DFT results

crystal; symmetry; case; functional; remark; result; experimental value
rhombohedral CoN₂Zr; R-3m, #166; -; SevenNet-0 (machine-learned potential); "not the ground state; doubtful: it relaxed to a cell whose proportions differ from the given one's by over 8%"; energy of formation -0.61 eV/atom; -
tetragonal O₁₀Sn₃Ti₂; P-42₁m, #113; -; r²SCAN; -; mean electron mass 0.47 m_e; -
monoclinic Ge₄SeSnTe₄; Cm, #8; under biaxial strain of -2% in the (100) plane; LDA; doubtful: the gap is so narrow that the bands may be inverted; hole mass (harmonic mean over directions) 0.180 m_e; -
orthorhombic Ge₂SSe; Pmc2₁, #26; under biaxial strain of -1.2% in the (001) plane; LDA; -; theoretical smallest direct gap 0.845 eV; unstrained Ge2SSe (alloy, Pnma): smallest direct gap = 1.38 eV (polarised absorption and photoreflectance)
Sn3Si7C2; P3m1; at 4 GPa; PBEsol; -; change in volume -4.838 %; -
palladium; -; under biaxial strain of -1% in the (110) plane; PET-OMAD-S (machine-learned potential); -; volume 14.4 Å³/atom; unstrained Pd (Fm-3m): volume = 14.71 Å³/atom (diffraction)
CsCl-type CoTi; -; -2.25% [111] uniaxial strain; AM05; doubtful; "density of states within about 0.2 eV of the Fermi level 1.344 states/eV per atom; mean Fermi velocity 3.272 10⁵ m/s; energy relative to the unstrained cell 3.640 meV/atom; uniaxial stress, positive in tension -4.208 GPa"; -
Sn3Ge; C2/m; -; PBEsol; -; volume 24.8 Å³/atom; -
hexagonal NbS₈W₃; P-6m2, #187; (0001) biaxial strain, ε_∥ = +2.4%, ε_⊥ = 0; GFN1-xTB (tight binding); -; "energy relative to the unstrained cell 12.99 meV/atom; mean in-plane stress, positive in tension 4.804 GPa"; -
monoclinic GaHgSb₂Zn; P2/m, #10; -; LDA; -; density of states within about 0.2 eV of the Fermi level 0.388 states/eV per atom; -
tetragonal potassium bifluoride; I4/mcm, #140; under biaxial strain of -2.4% in the (110) plane; PBE; -; volume 13.7 Å³/atom; unstrained KHF2 (I4/mcm): volume = 13.68 Å³/atom (diffraction)
orthorhombic O₈Ti₃Zr; Immm, #71; under biaxial strain of +2% in the (001) plane; PET-OMat-S (machine-learned potential); -; "energy relative to the unstrained cell 15.18 meV/atom; mean in-plane stress, positive in tension 10.34 GPa"; -